Simulation summary

According to HSE06+D3(BJ), Pt3S3SeTe2 (P3m1) (remark: doubtful: it includes the strain energy of another functional's geometry) has an energy of formation of -0.42 eV per atom.
At the MACE-MPA-0 (machine-learned potential) level, Nb3Ni4 (I4/mmm) shows an energy of formation of -0.18 eV per atom.
According to RPA@r2SCAN, N4Ru2TiV (P3m1) has an energy of formation of -0.28 eV per atom.
Measurements on C3H7NO2S (P212121) find a formation enthalpy of -534.1 kJ/mol (quoted from NIST WebBook). At the LDA level, C3H7NO2S (P212121) (remark: doubtful: it includes the strain energy of another functional's geometry) shows an energy of formation of -0.61 eV per atom.